DFT results

cubic SrRuO3 (space group Pm-3m); DFT (PBEsol); density of electronic states g(E) within roughly 0.2 eV on either side of the Fermi level: 0.594 states/eV per atom; spin polarization near the Fermi level: 8.03 %; largest on-site spin moment: 0.752 μB [experimental value: SrRuO3 (Pnma): ordered moment = 1.4 μB (for Ru, neutron powder diffraction)]
As4 Mo3 Nb1 (space group Pm); PET-MAD-S 1.6 (machine-learned potential); E_form: -0.38 eV atom⁻¹
rhombohedral lanthanum aluminium oxide (space group R-3c), uniaxially strained by +0.8% along [1-100]; DFT-LDA; lowest ω_opt(Γ) (< 0 if imaginary): 33.35 cm^-1; average electronic part of the relative permittivity: 4.738; directionally averaged long-wavelength refractive index: 2.177 [experimental value: unstrained LaAlO3 (R-3c): refractive index = 2 (single crystal, at 611 nm); unstrained LaAlO3 (perovskite, R-3c): electronic permittivity = 4.51 (single crystal, FTIR reflectivity with factorized TO-LO fit)]
La2 Sc1 V1 (space group Pmm2); PET-OMat-S (machine-learned potential); E_form: 0.45 eV atom⁻¹
C3 Hf4 N3 Ti2 (space group Pm); DFT (PBE); average volume per atom: 11.5 Å^3/atom
Nb1 Re1 S8 W2 (space group Pmm2), uniaxially strained by +1.6% along [001]; DFT (PBEsol); theoretical band gap: 0.64 eV
Ge4 Si7 Sn1 (space group Cm), uniaxially strained by +0.75% along [010]; PET-MAD-S 1.6 (machine-learned potential); average volume per atom: 22.1 Å^3/atom
ordered CdSe0.5Te0.5 (space group R3m), -1.5% equibiaxial strain in (0001); r2SCAN+D4; theoretical minimum vertical band gap: 0.608 eV
O2 Pb1 Sn1 (space group Cmc2_1), at 3 GPa; PBE+rVV10L (remark: doubtful: the k-points may have missed a band edge, or a crossing of bands); electron band mass: 0.23 m0
SnSe2 (stannic selenide), two-dimensional crystal, both in-plane lattice constants changed by +3%; PET-OMAD-S (machine-learned potential); lowest ω_opt(Γ) (< 0 if imaginary): 108.1 cm^-1
Fe1 Mn1 Ni6 (space group P4/mmm), +1.2% equibiaxial strain in (001); MEAM (force field); average volume per atom: 11.4 Å^3/atom
O5 Ti1 W1 (space group Amm2), [100]–[010] shear strain: +6.75%; DFT (PBE); density of electronic states g(E) within roughly 0.2 eV on either side of the Fermi level: 0.090 states/eV per atom
Ga1 N4 Sc2 Y1 (space group P4/mmm), +0.75% equibiaxial strain in (001); DFT (PBE); lattice parameter a: 3.317 Å; length of lattice vector c: 8.912 Å; volumetric mass density: 5.159 g/cm3; mean nearest-neighbour distance: 2.139 Å; d_min(Sc–first shell): 2.075 Å; distance from scandium to the furthest atom in its first coordination sphere: 2.381 Å
Mo1 Nb1 S4 (space group P-6m2), at 1.5 GPa; PBE+D3(BJ); lattice parameter a: 3.208 Å; length of lattice vector c: 11.76 Å; volumetric mass density: 5.024 g/cm3; mean nearest-neighbour distance: 2.425 Å; average Nb-site bond length (6 nearest neighbors): 2.443 Å
Ga1 In6 Sb7 (space group R3m); SevenNet-0 (machine-learned potential); E_form: -0.11 eV atom⁻¹
Al1 As4 Ga1 In4 Sb2 (space group P3m1), uniaxially strained by -2.4% along [1-100]; DFT (PBEsol); average volume per atom: 28.2 Å^3/atom
Co1 F4 K1 Na1 (space group I4mm); PET-OMat-S (machine-learned potential) (remark: without LO-TO splitting); maximum zone-center phonon frequency (no LO-TO splitting): 434 cm^-1
GeSi4C5 (space group R3m); PET-OMAD-S (machine-learned potential); bulk modulus: 206 GPa
In3GaN4 (space group Pm), +1% biaxial strain in the (001) plane; r2SCAN meta-GGA; theoretical minimum vertical band gap: 0.307 eV
C2 N1 Ta1 Zr2 (space group P3m1), fixed HfZr2C2N cell; DFT (PBE); density of electronic states g(E) within roughly 0.2 eV on either side of the Fermi level: 0.308 states/eV per atom
Cu2SnS3 (dicopper tin trisulfide) (space group Cc), uniaxially strained by -2.4% along [010]; DFT (PBEsol); ΔE vs. the undeformed cell: 2.947 meV atom⁻¹; uniaxial stress (+ tensile, − compressive): -1.920 GPa
tetragonal lanthanum orthoniobate, +3% equibiaxial strain in (001); DFT (PBEsol); average volume per atom: 14.3 Å^3/atom [experimental value: unstrained LaNbO4 (C2/c): volume = 13.95 Å³/atom (diffraction)]
Pt1 Zn1 Zr4 (space group C2/m), uniaxially strained by +3% along [100]; PET-OMat-S (machine-learned potential); average volume per atom: 20.4 Å^3/atom
Cd4 Hg2 S5 Se1 (space group P3m1), +1.5% equibiaxial strain in (11-20); DFT (PBEsol); strain perpendicular to the (11-20) plane: -1.504 %
fcc metallic silver; DFT (PBE); mean Fermi speed: 13.88 10⁵ m/s
Ga1 In2 N1 Sb2 (space group P3m1); DFT (PBE); density of electronic states g(E) within roughly 0.2 eV on either side of the Fermi level: 0.212 states/eV per atom; modulus of rigidity (Hill average): 19.93 GPa; Hill Young's modulus E_H: 52.49 GPa; C11: 71.30 GPa; C12: 33.97 GPa; C13: 31.78 GPa
Hg2 Te3 Zn1 (space group C2), +1% equibiaxial strain in (100); PBE0@PBE; theoretical band gap: 1.46 eV
K1 S2 Ti1 (space group R-3m), +1.5% equibiaxial strain in (11-20); DFT (PBE); magnetization M: 0.24 μB per atom
ordered Sn0.75Ge0.25O2 (space group Cm), fixed Ti3GeO8 cell; r2SCAN meta-GGA; theoretical minimum vertical band gap: 2.872 eV
ordered Hf0.5Zr0.5O2 (space group P-4m2), uniaxially strained by -1% along [001]; DFT (PBE) (remark: without LO-TO splitting); maximum zone-center phonon frequency (no LO-TO splitting): 641 cm^-1
Ba2 Fe1 O6 Sn1 (space group P4/mmm), uniaxially strained by -2.25% along [001]; DFT (PBE); magnetization M: 0.37 μB per atom
FeNi (space group Pm-3m); PW91; magnetization M: 1.73 μB per atom [experimental value: FeNi (alloy, Fm-3m): saturation moment per atom = 1.64 μB (magnetic induction)]